Computed values

r²SCAN gives Mo2AlGe3 (P3212) an atomic volume of 14.9 Å3/atom.
r2SCAN+rVV10 predicts that Sc4Te3Se (Cmmm) has an atomic volume of 23.9 Å3/atom.
r2SCAN+rVV10 predicts that V3O2Te4 (C2/m) has an atomic volume of 23.6 Å3/atom.
r²SCAN gives intermetallic Zr4NiZn (I422) an atomic volume of 19.1 Å3/atom.
r2SCAN+U predicts that calcium bismuth chromium oxide (Ca2BiCrO6) (P2_1/c) has an atomic volume of 12.2 Å3/atom.
r2SCAN+rVV10 gives trigonal Ge4Sb2Te7 an atomic volume of 29.1 Å3/atom.
HSE06 predicts that CuAu-ordered CuInTe2 (P-4m2) has an atomic volume of 30.6 Å3/atom. In experiments on CuInTe2 (I-42d), the volume is 29.33 Å³/atom (diffraction).
r²SCAN predicts that intermetallic TaGa2 (Cmmm) has an atomic volume of 15.9 Å3/atom.
r2SCAN+rVV10 gives Ag2SiSe2S (Cmc2_1) an atomic volume of 22.9 Å3/atom.
B3LYP predicts that strontium calcium zinc oxide (SrCa7Zn24O32) (P1) has an atomic volume of 13.6 Å3/atom.
r²SCAN predicts that strontium lutetium oxide (SrLu2O4) (Pnma) has an atomic volume of 13.9 Å3/atom.
r2SCAN+U predicts that MgNi8Co3(PO4)8 (P1) has an atomic volume of 10.8 Å3/atom.